Computed values

wurtzite InN (P63mc), neutral In vacancy, 36-atom cell, In-rich by MACE-MPA-0 (machine-learned potential) -> formation energy 4.39 eV
CsCl-type MgRh (Pm-3m) by PBE -> volume 15.2 Å³ per atom [measured: volume = 14.88 Å³/atom (diffraction)]
H4NF (P63mc), V_H^{×} (site 1 of 2), 36-atom cell, chemical potentials of the pure elements by PBE -> formation energy 3.17 eV
ReSTe (F-43m), (001) face, t_film = 15.1 Å by PET-OMat-S (machine-learned potential) -> surface energy 0.56 J/m²
PdNi3 (Pmmm) by MEAM (force field) -> lowest optical phonon at the zone centre (negative if imaginary) 136.5 cm⁻¹
Ti2CN (P4/mmm) by PW91 -> volume 9.9 Å³ per atom
ZrTe2 (zirconium(IV) telluride), two-dimensional structure by LDA -> calculated band gap 0.00 eV
A15 Mo3Ga (Pm-3n), Zn substituting for Ga, 12.5% Zn by r2SCAN -> density of states within about 0.4 eV of the Fermi level 0.414 states/eV per atom
ordered Sc0.5In0.5N (P4/mmm) by HSE06 -> calculated smallest direct gap 2.261 eV
TiTaNbAl9 (Fmm2) by LDA -> density of states within about 0.4 eV of the Fermi level 0.271 states/eV per atom
HfSiO4 (hafnium(IV) silicate) (Cmmm), (010) face, t_film = 9.8 Å by HSE06@PBE -> calculated smallest direct gap 2.990 eV
rocksalt lithium chloride, (001) face, t_film = 12.9 Å by PBEsol -> ionization potential 7.05 eV
ordered SnZr0.5Ti0.5O3 (I4mm) by PBEsol -> density 5.838 g/cm³, mean distance to the nearest neighbour 2.001 Å, lattice constant a 5.561 Å, lattice constant c 8.691 Å, mean distance from Sn to its 8 nearest neighbours 2.626 Å
fluorite-type PtAl2 (Fm-3m), (110) surface, 10.4 Å film by PBEsol -> density of states within about 0.2 eV of the Fermi level 0.452 states/eV per atom
HfNi2Si2 (I4/mmm), Au substituting for Ni, 1 in 10 by PW91 (remark: doubtful: it includes the strain energy of another functional's geometry) -> substitution energy 1.73 eV
ordered W0.75Mo0.25Se1.5Te0.5 (Pmm2), Sb_Te, substituted fraction x = 1/4 by HSE06 -> calculated widest gap near the Fermi level 0.800 eV, calculated gap between filled and empty levels 0.000 eV